Simulation summary

VSnS4 (P-3m1), -1% uniaxial strain along [1-100] by PBE+D3(BJ) → lattice parameter a 3.450 Å, c lattice constant 11.30 Å, mass density 4.222 g cm⁻³, average nearest-neighbor distance ⟨dNN⟩ 2.460 Å, minimum first-shell distance around S 2.397 Å, distance from S to its farthest first-shell neighbor 2.531 Å
trigonal ScYAl₂O₆ (P3̄m1) by r2SCAN → orientationally averaged effective hole mass (harmonic average) 1.193 mₑ
rhombohedral GaAlO₃ (R3c) by PBE+D3(BJ) → theoretical direct band gap 4.070 eV [experimental value: GaAlO3 (alloy, R-3c): band gap = 6.45 eV (film, XPS energy-loss onset)]
SnPb2Se2Te (P3m1) by r2SCAN (remark: doubtful) → orientationally averaged effective hole mass (harmonic average) 0.101 mₑ
wurtzite gallium mononitride by r2SCAN → lowest optical-branch frequency at the BZ center (negative for an imaginary mode) 136.7 cm-1
hexagonal Zr₃N (P6₃22) by PBEsol → E_f -1.14 eV atom⁻¹
cubic tritin tetranitride (I4̄3d) by PBEsol+D3 → lowest optical-branch frequency at the BZ center (negative for an imaginary mode) 63.47 cm-1
rhombohedral ordered In₀.₄Al₀.₆As (R3m) by rSCAN → average electron effective mass 0.09 mₑ
rhombohedral B₆AlSb₇ (R3) by BLYP → average electron effective mass 0.36 mₑ
orthorhombic Ti₂TaNbN₄ (Pmm2) by optB88-vdW → E_f -1.65 eV atom⁻¹
anatase hafnium dioxide, -1% biaxial strain in the (001) plane by PW91 → theoretical direct band gap 4.838 eV [experimental value: unstrained HfO2 (phase not stated): smallest direct gap = 5.9 eV]
CoNi3Si8 (Cmmm), -1% uniaxial strain along [001] by GFN1-xTB (tight binding) → atomic volume 14.5 Å^3/atom
monoclinic In₃GaN₃As (Pm), -1.2% uniaxial strain along [100] by r2SCAN → lattice parameter a 6.027 Å, b lattice parameter 3.589 Å, c lattice constant 6.323 Å, mass density 6.448 g cm⁻³, average nearest-neighbor distance ⟨dNN⟩ 2.146 Å, minimum first-shell distance around As 2.374 Å
tetragonal Sr₂PbSnO₆ (P4/mmm) by MACE-MPA-0 (machine-learned potential) → polycrystalline shear modulus in the Voigt-Reuss-Hill approximation 70.55 GPa, VRH-averaged elastic modulus E 178.6 GPa, c11 217.2 GPa, c12 95.70 GPa, c13 67.06 GPa, c33 249.3 GPa
cubic FeMn₃ (Pm3̄m) by optB88-vdW (remark: doubtful) → density of states within about 0.2 eV of the Fermi energy 1.530 states/eV per atom, Fermi velocity averaged over the Fermi surface 3.028 10⁵ m/s
tetragonal Ga₄SbAs₂P (P4̄2m) by HSE06@PBE → theoretical direct band gap 0.815 eV